Computed values

Crystal & Space group & System & observed & Theory & Remark & Result \\
\hline
trigonal Cd5BeS5Te & P3m1 & - & - & M08-HX & - & calculated E_g 2.85 eV \\
monoclinic MnSnS3 & P2_1/m & ferromagnetic order & - & rev-vdW-DF2 & - & magnetic moment 0.80 μ_B/atom \\
monoclinic C8H10P2 & P2_1/c & at p = 1 GPa & - & HSE06+D3(BJ) & - & calculated E_g (direct) 4.329 eV \\
rhombohedral PtZnPb2O6 & R3 & R3 configuration, 74% heteroatomic pairs & - & MACE-MPA-0 (machine-learned potential) & - & relative energy vs. the R3 ordering with 68% heteroatomic pairs -12.98 meV atom⁻¹ \\
trigonal HfO2 & P3_121 & - & HfO2 (P21/c): volume 11.53 Å³/atom (diffraction) & AM05+U & - & volume 24.4 Å³ per atom \\
V2FePt5 & Cmmm & - & - & DFT (PBEsol) & doubtful & formation energy per atom -0.46 eV atom⁻¹ \\
monoclinic BiSbS3 & C2/m & - & - & DFT (PBEsol) & - & formation energy per atom 0.14 eV atom⁻¹ \\
rhombohedral Mg2Fe3Al & R-3m & - & - & PET-OMat-S (machine-learned potential) & - & shear modulus (VRH average) 56.90 GPa; isotropic Young's modulus in the Voigt–Reuss–Hill (VRH) scheme 141.0 GPa; elastic stiffness coefficient c11 171.2 GPa; elastic stiffness coefficient c12 58.15 GPa; elastic stiffness coefficient c13 44.95 GPa; elastic stiffness coefficient c33 171.9 GPa \\